| formula | space group | case | method | remark | result | lab value |
|---|---|---|---|---|---|---|
| ZrMoSn2S8 | C2/m | +1.2% uniaxial strain along [100] | r2SCAN | - | unit cell dimension a 12.77 Å; unit-cell edge length b 7.376 Å; c 7.137 Å; mass per unit volume 4.025 g cm⁻³; ⟨dNN⟩ 2.494 Å; minimum first-shell distance around Mo 2.429 Å | - |
| BaPtIrGe2 | #119 | - | r2SCAN | - | unit cell dimension a 4.104 Å; c 13.05 Å; mass per unit volume 10.12 g cm⁻³; ⟨dNN⟩ 2.673 Å | - |
| Tl4MnSnF12 | #166 | biaxially strained by +0.5% in the (0001) plane | r2SCAN | - | unit cell dimension a 6.081 Å; c 29.40 Å; mass per unit volume 6.451 g cm⁻³; ⟨dNN⟩ 2.140 Å; minimum first-shell distance around Tl 2.976 Å; maximum first-shell bond length around thallium 3.079 Å | - |
| C14H16Ag2N6O8 | #2 | pressurized to 2 GPa | r2SCAN+D3(BJ) | - | unit cell dimension a 7.426 Å; unit-cell edge length b 7.847 Å; c 8.566 Å; mass per unit volume 2.482 g cm⁻³; ⟨dNN⟩ 1.193 Å; minimum first-shell distance around N 1.246 Å | C14H16Ag2N6O8 (P-1): a = 8.076, b = 8.084, c = 8.808 Å (153 K, on the paper's own axes) |
| Cr2TiW2N5 | #156 | - | PBEsol | - | unit cell dimension a 2.797 Å; c 13.49 Å; mass per unit volume 10.71 g cm⁻³; ⟨dNN⟩ 2.085 Å; minimum first-shell distance around Ti 2.126 Å; maximum first-shell bond length around titanium 2.165 Å | - |
| Y2Pt3Pd3 | #47 | biaxially strained by +1% in the (001) plane | r2SCAN | - | unit cell dimension a 4.102 Å; unit-cell edge length b 4.136 Å; c 8.185 Å; mass per unit volume 12.94 g cm⁻³; ⟨dNN⟩ 2.896 Å; minimum first-shell distance around Pd 2.892 Å | - |
| CrMn2Ni | Fm-3m | - | r2SCAN | doubtful | unit cell dimension a 5.889 Å; mass per unit volume 7.174 g cm⁻³; ⟨dNN⟩ 2.550 Å | - |
| ordered CuInTe1.5S0.5 | #5 | - | PBEsol | - | unit cell dimension a 13.44 Å; unit-cell edge length b 6.001 Å; c 6.019 Å; mass per unit volume 5.899 g cm⁻³; ⟨dNN⟩ 2.445 Å; angle β between the conventional lattice vectors a and c 116.5 ° | - |
| chalcopyrite CuGaSe2 | - | - | PBEsol | - | unit cell dimension a 5.590 Å; c 11.12 Å; mass per unit volume 5.568 g cm⁻³; ⟨dNN⟩ 2.402 Å | a = 5.604, c = 11.089 Å (chalcopyrite), density 5.56 g/cm³ (chalcopyrite) |
| ordered Cu2Zn0.5Cd0.5AlTe4 | #38 | biaxially strained by +0.5% in the (001) plane | r2SCAN | - | unit cell dimension a 8.575 Å; unit-cell edge length b 8.560 Å; c 12.16 Å; mass per unit volume 5.608 g cm⁻³; ⟨dNN⟩ 2.598 Å; minimum first-shell distance around Cd 2.797 Å | - |
| ScBiO4 | #65 | biaxially strained by +0.5% in the (010) plane | HSE06 | - | unit cell dimension a 6.754 Å; unit-cell edge length b 6.973 Å; c 3.287 Å; mass per unit volume 6.820 g cm⁻³; ⟨dNN⟩ 2.087 Å; minimum first-shell distance around O 2.054 Å | - |
| HfZrPt2Pd4 | P4/mmm | -0.8% biaxial strain in the (110) plane | r2SCAN | - | unit cell dimension a 5.626 Å; c 4.005 Å; mass per unit volume 14.22 g cm⁻³; ⟨dNN⟩ 2.806 Å; minimum first-shell distance around Pt 2.811 Å; maximum first-shell bond length around platinum 2.834 Å | - |